Computed values

compound & symmetry & expt. & theory & result \\
\hline
rhombohedral Bi2 In1 O6 Sc1 & R3 & - & r²SCAN & ion-clamped dielectric constant 5.37; frequency of the lowest Γ-point optical mode 76 1/cm; highest zone-centre vibrational frequency including the LO shift 645 1/cm; average frequency ω$_{avg}$ of the polar lattice vibrations 125 1/cm \\
α-TeO$_2$ & P4$_1$2$_1$2 & electronic permittivity 5.38 (alpha, tetragonal paratellurite, single crystal, along c, 300 K, FT-IR reflectance) & r²SCAN & ion-clamped dielectric constant 5.01; frequency of the lowest Γ-point optical mode 57 1/cm; highest zone-centre vibrational frequency including the LO shift 800 1/cm \\
orthorhombic Ba1 O3 Th1 & Pnma & - & r²SCAN & ion-clamped dielectric constant 4.00; frequency of the lowest Γ-point optical mode 65 1/cm; highest zone-centre vibrational frequency including the LO shift 684 1/cm; average frequency ω$_{avg}$ of the polar lattice vibrations 128 1/cm \\
cubic Cd1 F6 Zr1 & Fm-3m & - & r²SCAN & ion-clamped dielectric constant 2.04; frequency of the lowest Γ-point optical mode -20 1/cm; highest zone-centre vibrational frequency including the LO shift 645 1/cm \\
tetragonal Cs2 Na1 Nb1 S4 & I-42m & - & r²SCAN & ion-clamped dielectric constant 3.80 \\
triclinic Cs1 O6 V1 W1 & P1 & - & r²SCAN & ion-clamped dielectric constant 4.96; min. optical phonon freq. 41 1/cm; highest zone-centre vibrational frequency including the LO shift 971 1/cm; maximum principal-axis Born charge Z* for V 9.50 e; largest principal refractive index 2.28 \\
LiBiO3 & R-3 & - & r²SCAN & ion-clamped dielectric constant 4.48; min. optical phonon freq. 91 1/cm; highest zone-centre vibrational frequency including the LO shift 602 1/cm; Li vibrational wavenumber (in phase with its own images) 278 1/cm \\
tetragonal ordered K$_{0.5}$Li$_{0.5}$F & I-42d & - & r²SCAN & ion-clamped dielectric constant 1.94; frequency of the lowest Γ-point optical mode 102 1/cm; highest zone-centre vibrational frequency including the LO shift 603 1/cm \\
monoclinic S1 Sb2 Se2 & P2$_1$/m & - & r²SCAN & ion-clamped dielectric constant 11.07; frequency of the lowest Γ-point optical mode 34 1/cm; highest zone-centre vibrational frequency including the LO shift 341 1/cm; average frequency ω$_{avg}$ of the polar lattice vibrations 46 1/cm \\
rhombohedral Hg1 O4 U1 & R-3m & - & r²SCAN & ion-clamped dielectric constant 7.52 \\
PbLaO2I & Cmcm & - & HSE & ion-clamped dielectric constant 4.82; frequency of the lowest Γ-point optical mode 50 1/cm; highest zone-centre vibrational frequency including the LO shift 539 1/cm \\
monoclinic K2 Mo1 O4 & C2/m & - & r²SCAN & ion-clamped dielectric constant 2.60; min. optical phonon freq. 45 1/cm; highest zone-centre vibrational frequency including the LO shift 912 1/cm; K vibrational wavenumber (in phase with its own images) 131 1/cm \\
monoclinic B6 Ba2 H4 O13 & P2$_1$ & - & r²SCAN & ion-clamped dielectric constant 2.74; frequency of the lowest Γ-point optical mode 54 1/cm; highest zone-centre vibrational frequency including the LO shift 3699 1/cm \\
tetragonal I1 Lu1 O3 Th1 & P4/nmm & - & r²SCAN & ion-clamped dielectric constant 4.58 \\
monoclinic Br1 F6 Li3 & Cm & - & HSE & ion-clamped dielectric constant 2.19; frequency of the lowest Γ-point optical mode 77 1/cm; highest zone-centre vibrational frequency including the LO shift 655 1/cm \\
wurtz-stannite Ag$_2$CdGeS$_4$ & - & - & r²SCAN & ion-clamped dielectric constant 6.33 \\
triclinic Na1 O6 Te2 & P1 & - & r²SCAN & ion-clamped dielectric constant 3.52; min. optical phonon freq. 49 1/cm; highest zone-centre vibrational frequency including the LO shift 778 1/cm; Na vibrational wavenumber (in phase with its own images) 165 1/cm \\
rhombohedral C1 Cd1 N2 & R-3m & - & r²SCAN & ion-clamped dielectric constant 4.15 \\
Na2PtTe2 & Immm & - & r²SCAN & ion-clamped dielectric constant 8.14 \\
monoclinic Cl2 O3 Po1 Zn2 & P2$_1$/m & - & r²SCAN & ion-clamped dielectric constant 4.11 \\
rhombohedral Ga3 O7 P1 & R3m & - & r²SCAN & ion-clamped dielectric constant 3.21; frequency of the lowest Γ-point optical mode 70 1/cm; highest zone-centre vibrational frequency including the LO shift 1207 1/cm \\
KNa2AgBr4 & I-4m2 & - & r²SCAN & ion-clamped dielectric constant 3.18 \\
Pb(HCO2)2 & P21/c & - & r²SCAN & ion-clamped dielectric constant 3.11; frequency of the lowest Γ-point optical mode -29 1/cm; highest zone-centre vibrational frequency including the LO shift 2995 1/cm \\
cubic O1 S1 Zr1 & P2$_1$3 & - & r²SCAN & ion-clamped dielectric constant 7.02; frequency of the lowest Γ-point optical mode 142 1/cm; highest zone-centre vibrational frequency including the LO shift 625 1/cm; average frequency ω$_{avg}$ of the polar lattice vibrations 272 1/cm \\